First-principles data

Compound & Symmetry & System & Functional & Remark & Result & lab value \\
\hline
Pd$_{2}$CoNiGe$_{2}$Si$_{2}$ & No. 6 & (2,2) superlattice & DFT (LDA) & doubtful: the average over energy may be far from the value at the Fermi level itself, and can even change the other way & density of states within about 0.4 eV of the Fermi level 0.315 states/eV per atom & - \\
Li$_{2}$AgBi & No. 216 & - & rSCAN & - & calculated band gap 0.0 eV & - \\
hP12-WB$_{2}$ & - & - & DFT-PBEsol & - & volume 9 Å³/atom & volume = 8.91 Å³/atom (diffraction) \\
GeBi$_{2}$SeTe$_{3}$ & - & freestanding sheet, parallel-stacked bilayer, Te on top of Bi & DFT-PBEsol & doubtful & work function 4.2 eV & - \\
YAgMg & No. 194 & - & AM05 & - & density of states within about 0.4 eV of the Fermi level 0.791 states/eV per atom & - \\
Co$_{2}$Zn$_{2}$O$_{2}$TeSe & No. 156 & (1,1) superlattice & LAK & - & net magnetic moment 0.7 μB/atom & - \\
ferroelectric orthorhombic HfO$_{2}$ & - & - & DFT-PBEsol & - & lattice constant a 5.205 Å; lattice constant b 4.998 Å; lattice constant c 5.021 Å; density 10.70 g/cm³; mean distance to the nearest neighbour 2.054 Å; mean distance from Hf to its 7 nearest neighbours 2.133 Å & HfO2 (tetragonal, P42/nmc): density = 10 g/cm³ \\
InSe & - & freestanding sheet, parallel-stacked bilayer, Se on top of In & PBE+D3(BJ) & - & ionization energy 5.6 eV & - \\
MgCdSi$_{2}$As$_{4}$ & No. 82 & - & DFT-r2SCAN & - & formation energy -0.3 eV/atom & - \\
MoTe$_{2}$ & - & freestanding sheet & optB88-vdW & - & electron affinity 4.0 eV & - \\
CdAlGaS$_{4}$ & No. 82 & (1,1) superlattice & DFT-PBE & - & volume 23 Å³/atom & - \\
Zr$_{2}$SnSiO$_{8}$ & No. 119 & - & MACE-MPA-0 (machine-learned potential) & - & elastic constant C44 48.22 GPa; highest zone-centre vibration of the computed cell 902.9 cm⁻¹; Poisson's ratio (Hill average) 0.352; longitudinal speed of sound in a polycrystal 7.418 km/s; transverse speed of sound in a polycrystal 3.541 km/s; elastic Debye temperature 509.1 K & - \\
SbGaSe$_{2}$S & - & freestanding sheet, bilayer, one layer rotated by 180°, Se directly above Sb & PBE+D3(BJ) & doubtful & electron affinity 4.9 eV & - \\
Hf2PtGa & Pmmm & - & LAK & - & calculated band gap 0.0 eV & - \\
Hf$_{2}$Zr$_{2}$CN$_{3}$ & No. 12 & (2,2) superlattice & optB86b-vdW & - & formation energy -1.8 eV/atom & - \\
Hf$_{2}$ZrCBN & No. 6 & (1,1) superlattice & PET-OMat-S (machine-learned potential) & - & formation energy -1.1 eV/atom & - \\
hexagonal Y$_{2}$O$_{3}$ & No. 164 & - & DFT-PBEsol & - & volume 13 Å³/atom & Y2O3 (Ia-3): volume = 15.07 Å³/atom (298 K, diffraction) \\
TiAl & No. 187 & (1,1) superlattice & DFT-PBEsol & - & density 3.838 g/cm³; mean distance to the nearest neighbour 2.835 Å; lattice constant a 2.845 Å; lattice constant c 4.621 Å; mean distance from Ti to its 12 nearest neighbours 2.840 Å; mean distance from Al to its 12 nearest neighbours 2.840 Å & TiAl (P4/mmm): density = 3.9 g/cm³ \\
WS$_{2}$ & - & freestanding sheet, bilayer, 180° twist, S on top of S & HSE06@PBE & - & electron affinity 3.5 eV & - \\
NbWMo$_{2}$C$_{2}$Si$_{2}$ & No. 156 & (2,2) superlattice & DFT-PBEsol & - & density of states within about 0.4 eV of the Fermi level 0.526 states/eV per atom & - \\
TaNbAsP & No. 25 & (1,1) superlattice & DFT-PBE & - & density 9.390 g/cm³; mean distance to the nearest neighbour 2.562 Å; lattice constant a 3.382 Å; lattice constant b 3.425 Å; lattice constant c 11.60 Å; mean distance from Nb to its 6 nearest neighbours 2.588 Å & - \\
W$_{4}$GeSi$_{7}$ & No. 44 & - & DFT-r2SCAN & - & lattice constant a 4.565 Å; lattice constant b 9.133 Å; lattice constant c 7.849 Å; density 10.20 g/cm³; mean distance to the nearest neighbour 2.584 Å; mean distance from W to its 10 nearest neighbours 2.625 Å & - \\
LaTeBr & No. 62 & - & DFT-PBE & - & mean electron effective mass 0.57 m_e & - \\
LiCuTa2O6 & No. 155 & (1,1) superlattice & DFT-r2SCAN & - & mean electron effective mass 0.64 m_e & - \\
CdMgZn2S4 & P3m1 & - & DFT (LDA) & - & mean electron effective mass 0.17 m_e & - \\
InTe & - & freestanding sheet, bilayer, 180° twist, Te on top of Te & r2SCAN+D3(BJ) & - & ionization energy 5.4 eV & - \\
CoI$_{2}$ & - & freestanding sheet, bilayer, 180° twist, I on top of I & rev-vdW-DF2 & - & lattice constant a 3.828 Å; mean distance to the nearest neighbour 2.647 Å; height between the outermost atoms 9.803 Å; spacing of the two layers' centres 6.891 Å & - \\
Nb$_{3}$In & No. 223 & - & DFT (LDA) & doubtful: it includes the strain energy of another functional's geometry & formation energy 0.0 eV/atom & - \\
BiSbSTe$_{2}$ & - & freestanding sheet, parallel-stacked bilayer, Te on top of Sb & DFT (LDA) & doubtful & ionization energy 6.2 eV & - \\
cubic BaSnO3 & Pm-3m & - & HSE03 & - & calculated band gap 2.4 eV & band gap = 2.95 eV (cubic perovskite, single crystal, optical transmission) \\
HfSeS & No. 164 & (4,4) superlattice & PBE+D3(BJ) & - & elastic constant C44 13.49 GPa; Poisson's ratio (Hill average) 0.210 & - \\
CdMg$_{3}$Se$_{2}$S$_{2}$ & No. 8 & (1,1) superlattice & TPSS & - & volume 26 Å³/atom & - \\